Computed values

1. tetragonal ordered Mg0.75Zn0.25Te (I-42m, #121): DFT-HSE06 V/N 32.6 Å^3/atom
2. InZr2Te4 (P-3m1): r2SCAN+rVV10 V/N 30.2 Å^3/atom
3. hcp Mg, spin polarization neglected: DFT-r2SCAN V/N 22.4 Å^3/atom; vs experimental value: Mg (P63/mmc): volume 23.24 Å³/atom (diffraction)
4. triclinic W8MgBa7O32 (P1, #1), spin polarization neglected: B3LYP V/N 17.1 Å^3/atom
5. Ba16ZnSc7Mo8O48 (I4mm): r2SCAN+U V/N 13.7 Å^3/atom
6. rhombohedral Sr2N (R-3m, #166), spin polarization neglected: DFT-r2SCAN V/N 29.8 Å^3/atom
7. triclinic RhBe8Cd31Te40 (P1, #1): r2SCAN+rVV10 V/N 31.5 Å^3/atom
8. cubic U4K3O12 (Im-3m, #229): r2SCAN+rVV10 V/N 16.2 Å^3/atom
9. alpha-Sr2CuB2O6: r2SCAN+U V/N 12.3 Å^3/atom; vs experimental value: volume 12.26 Å³/atom (diffraction)
10. CaAl2Si2-type BaCd2As2 (P-3m1): DFT-HSE06 V/N 27.7 Å^3/atom
11. Sn5Se6 (R-3m): r2SCAN+rVV10 V/N 26.6 Å^3/atom
12. BaS3 (P-421m): r2SCAN+rVV10 V/N 24.6 Å^3/atom; vs experimental value: BaS3 (P21212): volume 24.16 Å³/atom (diffraction)